r²SCAN run on SrCuO2 (space group Cmcm) finished: lattice constant a = 3.597 Å, lattice constant b = 16.12 Å, lattice constant c = 3.932 Å; vs measured: a = 3.577, b = 16.342, c = 3.918 Å (orthorhombic zigzag-chain, single crystal, Cmcm setting, on the paper's own axes)
r²SCAN run on Ag2Sn (space group I4/mmm, tetragonal) finished: volume = 19.9 Å³ per atom
r²SCAN run on Cs2FeNiC6N6 (space group Fm-3m), neutral N vacancy, 32-atom cell, from the pure elements finished: formation energy = 5.28 eV
PET-OMat-S (machine-learned potential) run on FeMn2S4 (space group Cm, monoclinic), neutral sulfur monovacancy (site 3 of 3), 28-atom cell, μ_i = μ_i(pure element) (remark: doubtful) finished: formation energy = 2.20 eV
HSE06 run on CaBi2TiO6 (space group R3, rhombohedral), antimony replacing bismuth (3-fold site), 1 out of 6 finished: substitution energy = -0.13 eV
LDA run on Y4N2STeSe (space group Cm, monoclinic) finished: hole mass (harmonic mean over directions) = 0.411 m_e
r²SCAN run on Fe5Pt4Pd (space group P2/m, monoclinic) finished: bulk modulus = 208 GPa
HSE06 run on ordered MgHf0.5Ti0.5N2 (space group P2/m, monoclinic), neutral hafnium antisite on the titanium site, periodic cell with 32 atoms finished: calculated widest gap near the Fermi level = 1.684 eV, calculated gap between filled and empty levels = 1.684 eV
vdW-DF-cx run on Pd4Te (space group Fdd2, orthorhombic), (010) surface plane, 9.9 Å thick finished: work function = 4.54 eV
r2SCAN+SOC run on BaCu3S3 (space group R-3, rhombohedral) finished: density of states within about 0.4 eV of the Fermi level = 0.639 states/eV per atom
r²SCAN run on Zr2Zn3Al2Sn (space group F222, orthorhombic) finished: volume = 17.4 Å³ per atom
r2SCAN+SOC run on Mg3Hf3Zr (space group P63/m, hexagonal), (0001) surface plane, 12.3 Å thick finished: work function = 4.08 eV